A thin film exposing the (001) face of TiGe (about 9 Å thick, with silicon in place of the outermost titanium) was studied in DFT-PBEsol, where its density of states within about 0.2 eV of the Fermi level equals 0.535 states/eV per atom. Ga₄Al₄Te₃Se₅ (space group #156) was studied in r2SCAN+D3(BJ), where its lattice constant a equals 3.874 Å and its lattice constant c equals 33.16 Å. The (010) surface of AuAlS₂ (space group #13) (14.1 Å thick) was studied in r2SCAN+rVV10, where its surface energy equals 0.6 J/m2. Within PET-OMAD-S (machine-learned potential), neutral V_As (next to 2 Ca, 1 Hf and 3 Y) in CaY₂HfAs₄ (space group #10) (relative to the pure elements, supercell of 32 atoms) is found to have a formation energy of 2.7 eV. 1T-TiS₂ was studied in DFT (LDA), where its volume equals 17 Å³/atom. Measurements on it find a volume of 19.14 Å³/atom (diffraction). Within DFT-PBEsol, Lu2TaNbO8 (space group P2) is found to have a volume of 12 Å³/atom. Within DFT-r2SCAN, neutral V_Al (site 2 of 2) in Ga₃Al₄N₇ (space group #12) (relative to the pure elements, supercell of 42 atoms) is found to have a formation energy of 7.7 eV. kesterite Cu₂ZnGeTe₄ was studied in DFT-HSE06, where its computed gap between filled and empty levels equals 0.597 eV. Cs₄CaF₅ (space group #87) was studied in DFT-PBEsol, where its density of states within about 0.2 eV of the Fermi level equals 0.154 states/eV per atom, its shear modulus (Hill average) equals 8.18 GPa, its Young's modulus (Hill average) equals 20.78 GPa, its elastic constant C11 equals 24.16 GPa, its elastic constant C12 equals 8.67 GPa and its elastic constant C13 equals 8.05 GPa. The (110) surface of Y5Te (space group P4/mmm) (5.4 Å film) was studied in N12, where its work function equals 2.9 eV. MgCuSiO₄ (space group #74) was studied in SOGGA, where its computed band gap equals 0.0 eV. The (11-20) surface of TaMoN2 (space group P-6m2) (4.3 Å film) was studied in DFT-HSE06, where its computed band gap equals 0.0 eV.